DFT results

Task: estimate the r2SCAN+rVV10 result for In2KCsSb2Te2 (space group P-1).
Answer: bulk modulus 17 GPa

Q: What does r2SCAN+U+rVV10 give for CuCr2O7 (space group P21)?
A: The formation energy is -1.37 eV per atom.

Q: What does r2SCAN give for In3MgSiAs4P (space group C222)?
A: The shear modulus is 31 GPa and the Young's modulus is 79 GPa.

Task: estimate the r2SCAN result for thortveitite-type indium germanate (space group C2/m).
Answer: volume 13.0 Å³ per atom
Experiment gives it a volume of 12.54 Å³/atom (diffraction).

Task: estimate the r2SCAN result for the (001) surface of CrWTa5C5 (space group P4/nmm).
Answer: surface energy 1.64 J/m²

Task: estimate the r2SCAN result for Zn2Mg5O7 (space group C2/m).
Answer: volume 9.4 Å³ per atom

Q: What does r2SCAN+rVV10 give for V2AlSe4 (space group P-1)?
A: The magnetic moment is 0.00 μB per atom.

Q: What does r2SCAN give for Nb3IrB4 (space group Pmmm)?
A: The volume is 11.0 Å³ per atom.

Task: estimate the HSE06+D3 result for SnCa5S6 (space group P-3m1).
Answer: magnetic moment 0.00 μB per atom

Task: estimate the r2SCAN result for TcIn22Sc8CdS48 (space group R3).
Answer: bulk modulus 84 GPa

Task: estimate the r2SCAN result for Al3YN4 (space group Pmc21).
Answer: shear modulus 86 GPa and Young's modulus 223 GPa

Q: What does r2SCAN give for the (011) surface of Zn3Sr2O5 (space group Immm)?
A: The surface energy is 0.97 J/m².

Task: estimate the HSE06+D3 result for TlAt (thallium astatide) (space group Cmcm).
Answer: volume 38.5 Å³ per atom

Q: What does r2SCAN give for Pd6ScNa (space group P4/mmm)?
A: The magnetic moment is 0.00 μB per atom.

Task: estimate the r2SCAN+rVV10 result for delafossite AgAlO2 (space group R-3m).
Answer: volume 10.9 Å³ per atom
In experiments on AgAlO2 (P63/mmc), the volume is 11.09 Å³/atom (diffraction).

Task: estimate the HSE06 result for Ba3SiO5 (tribarium silicate) (space group I4/mcm).
Answer: computed least direct gap 5.07 eV, density 5.76 g/cm³ and energy above competing phases -1 meV/atom

Task: estimate the r2SCAN+U result for FeLiAs2O7 (space group C2).
Answer: magnetic moment 0.00 μB per atom

Task: estimate the r2SCAN+rVV10 result for BiCdCs (space group P4/nmm).
Answer: density 6.64 g/cm³, cohesive energy 2.00 eV/atom and states at Fermi level 0.118 per eV per atom

Task: estimate the r2SCAN+rVV10 result for the (100) surface of SrBaC3 (space group P-1).
Answer: surface energy 0.74 J/m²

Q: What does r2SCAN give for PaGaSe4 (space group I41/a)?
A: The density is 6.93 g/cm³ and the cohesive energy is 4.32 eV/atom.

Q: What does r2SCAN give for Cu2SmSi2 (space group I4/mmm)?
A: The density is 6.92 g/cm³, the energy above competing phases is -89 meV/atom and the states at Fermi level is 0.24 per eV per atom.

Q: What does r2SCAN give for CaEr2S4 (calcium erbium sulfide) (space group Pnma)?
A: The density is 5.17 g/cm³ and the energy above competing phases is -8 meV/atom.
As measured, it has a density of 5.18 g/cm³ (orthorhombic).

Task: estimate the r2SCAN result for BiInTi2 (space group P4/nmm) (no spin).
Answer: density 7.28 g/cm³, cohesive energy 3.48 eV/atom and states at Fermi level 1.631 per eV per atom

Q: What does r2SCAN+rVV10 give for Sn3Hg4PbLi8Te16 (space group Pm)?
A: The shear modulus is 10 GPa and the Young's modulus is 26 GPa.